DFT results

At the DFT (LDA) level, Ti2CoGa in F-43m shows a net magnetic moment of 0.5 μB per atom. At the DFT (LDA) level, O4 Rb4 Rh1 in C2/m shows a net magnetic moment of 0.3 μB per atom. At the PBEsol+SOC level, Pd2NiGa in P4/mmm shows a net magnetic moment of 0.1 μB per atom. At the r2SCANh level, Mn1 O2 Se2 Sr2 Zn1 in Cm shows a net magnetic moment of 0.0 μB per atom. According to DFT-PBEsol, Co1 Mn1 Rh1 Ti3 in I4/mmm has a net magnetic moment of 0.1 μB per atom. At the r2SCAN+rVV10 level, Cl2 F2 Mn1 in P2/c (pressure: 4.5 GPa) shows a net magnetic moment of 0.6 μB per atom. According to DFT-r2SCAN, CoCu5 in Cmmm has a net magnetic moment of 0.3 μB per atom. According to r2SCAN+D3(BJ), Au2 V1 Zr5 in P-4m2 (remark: not the ground state) has a net magnetic moment of 0.2 μB per atom. According to MVS, F6 Mo1 Na1 Tl2 in Fm-3m has a net magnetic moment of 0.3 μB per atom. According to PBEsol+SOC, Ba1 Ge1 Ir1 O6 in P312 (remark: not the ground state) has a net magnetic moment of 0.2 μB per atom. At the DFT-PBEsol level, Co6ZnGaSn4 in P6/mmm shows a net magnetic moment of 0.3 μB per atom. At the DFT-r2SCAN level, F6 Ir1 Na1 in R-3 (+3% uniaxial deformation along [1-100], cell otherwise fixed) shows a net magnetic moment of 0.2 μB per atom. According to DFT-HSE06, θ-MnN in I4/mmm (+1.6% biaxial strain in the (001) plane) has a net magnetic moment of 0.0 μB per atom. At the DFT-HSE06 level, Ca1 Cu1 F4 in P2_1/c shows a net magnetic moment of 0.2 μB per atom. At the EV93 level, Fe1 La1 O6 Sr2 in Fm-3m (at the lattice parameters of Ba2LaFeO6) shows a net magnetic moment of 0.3 μB per atom. According to DFT (LDA), Na2MnSnS4 in I-4 (+1% biaxial strain in the (001) plane) has a net magnetic moment of 0.0 μB per atom. According to OFR2, B2 Co3 Ho1 in P6/mmm (remark: doubtful: the cells may be in different spin or electronic states, so their differences needn't come from the stated change) has a net magnetic moment of 0.7 μB per atom. As measured, B2 Co3 Ho1 (P6/mmm) has a saturation moment per atom of 1.627 μB (magnetization at 4.2 K up to 7 T). According to PBEsol+SOC, At1 O2 V1 in Cmcm has a net magnetic moment of 0.2 μB per atom. According to DFT-HSE06, hexagonal FeGe in P6/mmm has a net magnetic moment of 1.3 μB per atom. Measurements on FeGe (cubic B20, P213) find a saturation moment per atom of 0.5 μB. According to r2SCAN+rVV10, Co2 In3 Mn1 in Cmmm has a net magnetic moment of 1.0 μB per atom. At the DFT (LDA) level, L21 Co2FeAl ((001) biaxial strain, ε∥ = -3%, ε⊥ = 0) shows a net magnetic moment of 1.2 μB per atom. When unstrained Co2FeAl (Fm-3m) is measured, the saturation moment per atom is 1.317 μB. At the DFT-PBEsol level, Fe5 In1 in P-3m1 shows a net magnetic moment of 1.9 μB per atom. According to HISS, NbFe4Au in F-43m has a net magnetic moment of 1.7 μB per atom. According to PBEsol+SOC, Fe1 La1 Sr1 in Cmcm has a net magnetic moment of 0.3 μB per atom. At the optB86b-vdW+U+SOC level, gadolinium vanadate in P4/nbm (uniaxial strain ε = -3% along [110]) shows a net magnetic moment of 1.2 μB per atom. At the r2SCAN+rVV10 level, MnCu in P4/mmm shows a net magnetic moment of 0.0 μB per atom. According to DFT-HSE06, hcp Ni in P63/mmc (remark: doubtful: the cell isn't fully relaxed) has a net magnetic moment of 0.8 μB per atom. In experiments on Ni (fcc, Fm-3m), the saturation moment per atom is 0.61 μB (298 K). According to DFT-HSE06, Ba1 Mn1 O6 W1 in P312 (uniaxial strain ε = -1% along [11-20]) has a net magnetic moment of 0.3 μB per atom. At the N12 level, NbNi2Ga in Fm-3m (on the lattice of VNi2Ga) shows a net magnetic moment of 0.0 μB per atom. At the LAK level, Heusler NbCo2Al in Fm-3m shows a net magnetic moment of 0.5 μB per atom. Measurements on it find a saturation moment per atom of 0.338 μB (L2_1). At the DFT (LDA) level, ordered ReS1.25Se0.75 in P3m1 (at the lattice parameters of W4S5Se3) shows a net magnetic moment of 0.0 μB per atom. According to DFT-r2SCAN, Mn5Al2 in R-3m has a net magnetic moment of 1.8 μB per atom.